Simulation summary

Formula  Symmetry  Case  Theory  Remark  Result  lab value
ordered TiTe1.5S0.5  -  2D sheet  DFT-PBE  -  electronic density of states near the Fermi level (within about 0.2 eV) 0.624 states/eV per atom  -
zinc-blende GaSb  F-43m  -  DFT (LDA)  without LO-TO splitting  highest-frequency Γ mode without LO–TO splitting 231 1/cm  highest zone-centre phonon 225.6 cm⁻¹ (zinc blende, Raman scattering)
ordered Zr0.5Ti0.5Ge0.5Si1.5  C2  -1% biaxial strain in the (001) plane  DFT (LDA)  -  electronic density of states near the Fermi level (within about 0.2 eV) 0.346 states/eV per atom; strain energy per atom 3.567 meV atom⁻¹; avg. in-plane stress (+ = tension) -3.460 GPa  -
LaYAl2O6  I-42m  +2% biaxial strain in the (100) plane  PBE0@PBE  -  calculated lowest direct bandgap 5.981 eV  -